Ga₄SnS₇ (gallium tin sulfide) (Pc, no. 7), using the r²SCAN-relaxed structure / G0W0@r2SCAN / calculated direct band gap 3.96 eV; vs measured: band gap 3.1 eV (monoclinic)
Cs1 S2 Sb1 (P2₁/c, no. 14), structure from r2SCAN with the rVV10 vdW correction / G0W0@PBE / calculated direct band gap 3.11 eV
high-temperature Ru₂Ge₃, using the r²SCAN-relaxed structure / r2SCAN0 / calculated direct band gap 1.50 eV; vs measured: band gap 0.34 eV (high-temperature, thermal gap)
Ge1 In2 Na2 S6 (Cc, no. 9) / RPBE / calculated direct band gap 2.25 eV; vs measured: band gap 3.17 eV (powder, 298 K, UV-vis diffuse reflectance)
MnGeP2 (I-42d), on the r2SCAN structure / LC-ωPBE / calculated direct band gap 6.78 eV
MgCr2O4 (Fd-3m) / DFT-r2SCAN / calculated direct band gap 2.81 eV; vs measured: MgCr2O4 (Fd-3m): band gap 2.98 eV (nanostructure)
hexagonal zinc sulphide / r2SCAN0 / calculated direct band gap 4.45 eV; vs measured: band gap 3.91 eV (2H, 2 K, gap at Gamma)
rhombohedral gallium fluoride, using the r²SCAN-relaxed structure / DD-r2SCANH with spin-orbit coupling / calculated direct band gap 11.54 eV; vs measured: band gap 9.8 eV
columbite manganese niobate / DFT (LDA) / calculated direct band gap 0.91 eV
BaCuTeF (P4/nmm) / B3LYP / calculated direct band gap 2.53 eV; vs measured: band gap 2.3 eV (298 K, bulk sample)
tetragonal thallium monoselenide (I4/mcm, no. 140), structure from r2SCAN with the rVV10 vdW correction / HLE17 / calculated direct band gap 1.05 eV; vs measured: smallest direct gap 1.05 eV (along c, polarised optical measurement)
neodymium dititanate (P2₁, no. 4) / r2SCANh (remark: 4f levels left out) / calculated direct band gap 4.29 eV